Simulation summary

With PET-OMat-S (machine-learned potential), we obtain for tetragonal Mn<sub>4</sub>Al<sub>3</sub>Si (P4/mmm) a C44 of 107.2 GPa, a Hill-averaged Poisson ratio of 0.334, a longitudinal sound velocity v<sub>l</sub> (polycrystalline) of 6.452 km/s, a transverse acoustic velocity v<sub>T</sub> in polycrystalline form of 3.223 km/s and a Debye temperature from elastic constants of 466.3 K.
Calculations on rhombohedral InGaZnO<sub>4</sub> (R3m) (at 10 GPa) with r2SCAN+D3(BJ)-ATM yield a mean atomic volume of 11.0 Å^3/atom.
Calculations on orthorhombic In<sub>2</sub>B<sub>3</sub>N<sub>2</sub>Sb<sub>3</sub> (Imm2) with LDA yield a mean atomic volume of 17.2 Å^3/atom.
With r²SCAN, we obtain for trigonal CdZrSeO<sub>6</sub> (P312) a theoretical band gap E<sub>g</sub> of 1.80 eV.
Calculations on tetragonal Cr<sub>5</sub>Ru<sub>3</sub> (P4/mmm) with HSE (remark: without LO-TO splitting) yield an ω<sub>max</sub>(Γ) of 384 cm⁻¹.
With PBEsol+D3(BJ), we obtain for monoclinic SOBr<sub>2</sub> (P2<sub>1</sub>/m) a theoretical minimum direct band gap of 2.213 eV.
Calculations on monoclinic Cd<sub>2</sub>Si<sub>2</sub>PSbAs<sub>2</sub> (C2) with r²SCAN yield a mean atomic volume of 24.7 Å^3/atom.
Calculations on rhombohedral InSbGeS<sub>4</sub> (R3m) with HSE yield a theoretical minimum direct band gap of 1.227 eV.
Calculations on tetragonal CoCu<sub>8</sub> (I4/mmm) with PBEsol+DMFT yield a maximum PM-phase persistent d-shell moment of 1.247 Bohr magnetons, a largest equal-time local magnetic moment of any d shell of 1.677 Bohr magnetons and a quasiparticle mass enhancement 1/Z of 3.093.
With HSE, we obtain for CsRb3AuBr3 (Amm2) (remark: doubtful: it includes the strain energy of another functional's geometry) an excess enthalpy over a mechanical mixture of Cmmm Cs<sub>4</sub>AuBr<sub>3</sub> and Cmmm Rb<sub>4</sub>AuBr<sub>3</sub> of 3.552 meV atom⁻¹.
Calculations on cubic Ba<sub>2</sub>GaVO<sub>6</sub> (Fm-3m) with r2SCAN0+SOC yield a theoretical band gap E<sub>g</sub> of 3.81 eV.
With GW (G₀W₀@r2SCAN), we obtain for monoclinic Sr<sub>2</sub>Sb<sub>2</sub>O<sub>2</sub>S<sub>3</sub> (C2/m) a theoretical minimum direct band gap of 2.056 eV. Experimentally, Sr2Sb2O2S3 (P21/c) has a band gap of 2.44 eV (powder, diffuse reflectance).
Calculations on trigonal GaB<sub>2</sub>NAs<sub>2</sub> (P3m1) with r²SCAN (remark: without LO-TO splitting) yield an ω<sub>max</sub>(Γ) of 901 cm⁻¹.
Calculations on monoclinic Cu<sub>2</sub>ZnSiS<sub>2</sub>Se<sub>2</sub> (C2) with r2SCAN+SOC yield an E<sub>f</sub> of -0.58 eV/atom.
Calculations on orthorhombic Ca<sub>2</sub>Co<sub>2</sub>BSi (Immm) with r²SCAN yield a lowest zone-centre optic mode frequency (negative when imaginary) of 93.25 cm⁻¹.
Calculations on tetragonal YLi<sub>5</sub>F<sub>8</sub> (I-4m2) with SevenNet-l3i5 (machine-learned potential) yield a C44 of 32.43 GPa, a Hill-averaged Poisson ratio of 0.305, a longitudinal sound velocity v<sub>l</sub> (polycrystalline) of 5.870 km/s, a transverse acoustic velocity v<sub>T</sub> in polycrystalline form of 3.107 km/s and a Debye temperature from elastic constants of 472.7 K.